crystal & space group & case & theory & remark & formation enthalpy [eV per atom] & lab value \\
\hline
trigonal Al2 Ca2 Se5 & P-3m1, trigonal & - & PET-MAD-S 1.6+D3(BJ) (machine-learned potential) & - & -1.55 & - \\
tetragonal Ce1 Co1 Ir1 Si2 & I-4m2, tetragonal & - & rMS-RPBEl & - & -0.87 & - \\
tetragonal Sb1 Ta1 Zr2 & P4/mmm, tetragonal & - & RPA@r2SCAN & - & -0.41 & - \\
rhombohedral C3 Nb5 Ti1 & R3, rhombohedral & - & vdW-DF2 & doubtful: it includes the strain energy of another functional's geometry & -0.49 & - \\
rhombohedral Ag1 Al4 Co1 Rh2 & R-3m, rhombohedral & - & r²SCAN & - & -0.64 & - \\
monoclinic Ge2 Si4 Ta3 & C2, monoclinic & - & GGA-PBEsol & - & -0.48 & - \\
monoclinic Te2 Ti1 & C2/m, monoclinic & - & rev-vdW-DF2 & - & -0.72 & Te2 Ti1 (P-3m1): formation enthalpy = -50.9 kcal/mol \\
Mg2ZnTe3 & Immm & - & SevenNet-0 (machine-learned potential) & - & -0.62 & - \\
tetragonal C3 Hf3 N2 Ta2 & I4/mmm, tetragonal & - & HSE & - & -1.23 & - \\
tetragonal Ag5 O4 S1 Sb1 & P4/nmm, tetragonal & - & WC & doubtful: it includes the strain energy of another functional's geometry & -0.35 & - \\
C17H15AsO4 & P1 & - & LDA & doubtful: it includes the strain energy of another functional's geometry & -0.19 & - \\
trigonal Ca3 N2 & P-3m1, trigonal & - & r²SCAN & - & -0.87 & Ca3 N2 (Ia-3): formation enthalpy = -439 kJ/mol (by oxide melt drop solution calorimetry) \\
tetragonal Fe1 Mn3 Ti4 & I4/mmm, tetragonal & I4/mmm-ordered, unlike-pair fraction 50% & SCAN & doubtful: it includes the strain energy of another functional's geometry & -0.20 & - \\
Fe2AgAl3 & P4/mmm & - & HSE & - & 0.07 & - \\
cubic O6 Pb2 W1 Zn1 & Fm-3m, cubic & - & r²SCAN & - & -1.79 & - \\
rhombohedral Ag3 Cu1 F8 & R-3m, rhombohedral & - & r²SCAN & - & -1.44 & - \\
orthorhombic Ag1 Al1 Se2 & Ibam, orthorhombic & - & r2SCAN+D4 & doubtful: it includes the strain energy of another functional's geometry & -0.66 & - \\
C10H10AuN2S8 & P-1 & - & r2SCAN+D3(BJ) & - & -0.03 & - \\
tetragonal Cu1 Pd2 Zr1 & I4/mmm, tetragonal & - & MS0 & - & -0.68 & - \\
CoPd4Ni2Cu & P4mm & - & HSE & doubtful: the cell isn't fully relaxed & -0.23 & - \\
Sc6ZnTe2 & P-62m & - & PET-OMat-S (machine-learned potential) & - & -0.63 & - \\
triclinic Cd2 Hg1 Sn2 Te5 & P-1, triclinic & P-1-ordered, unlike-pair fraction 44% & GGA-PBEsol & - & -0.25 & - \\
NbCo2NiSi5 & P3m1 & - & MACE-MPA-0 (machine-learned potential) & - & -0.41 & - \\
rhombohedral Ba1 Ca6 & R-3, rhombohedral & - & PET-OMat-S (machine-learned potential) & - & 0.03 & - \\